Calculated properties

## stannite CuZn2GaS4
r²SCAN results
ΔEf: -0.85 eV/atom

## ZrTaO4 (space group P21/c)
HSE06 results
ΔEf: -3.05 eV/atom

## LiLa2MoO6 (space group P21/c)
r2SCANh results
ΔEf: -3.03 eV/atom

## In4Se3S2 (space group P3m1)
r2SCAN+rVV10 results
ΔEf: -0.69 eV/atom

## Cr2TiO8 (space group C2/m)
r2SCAN+rVV10 results
ΔEf: -2.17 eV/atom

## BaNb2O6 (space group Pmma)
r2SCANh results
ΔEf: -3.10 eV/atom

## CrB-type HfAl
PBEsol results
ΔEf: -0.40 eV/atom
experimental value: formation enthalpy -79.79 kJ/mol (direct synthesis calorimetry)

## SrAg11 (space group I41/amd)
r²SCAN results
ΔEf: -0.07 eV/atom

## Li2Cu2ZrSe4 (space group C2/m)
r2SCAN+rVV10 results
ΔEf: -1.05 eV/atom

## Gd8MnAl7O24 (space group P-1)
HSE06 results
ΔEf: -3.31 eV/atom

## CrVO4-type InPO4
r2SCAN+rVV10 results
ΔEf: -2.30 eV/atom

## Ni3(BO3)2 (space group Pnnm)
r²SCAN results
ΔEf: -1.81 eV/atom

## HoGaO3 (space group Pnma)
PBEsol results
ΔEf: -2.83 eV/atom

## ZrOs (space group Pm-3m)
r²SCAN results
ΔEf: -0.62 eV/atom

## AgAl3As2Te2 (space group Cmm2)
r2SCAN+rVV10 results
ΔEf: -0.40 eV/atom

## monoclinic GeP (space group C2/m)
r²SCAN results
ΔEf: -0.02 eV/atom
experimental value: formation enthalpy -24.3 kJ/mol, or -0.126 eV per atom (give or take 0.016, relative to white phosphorus, at 298 K, from the dissociation pressure)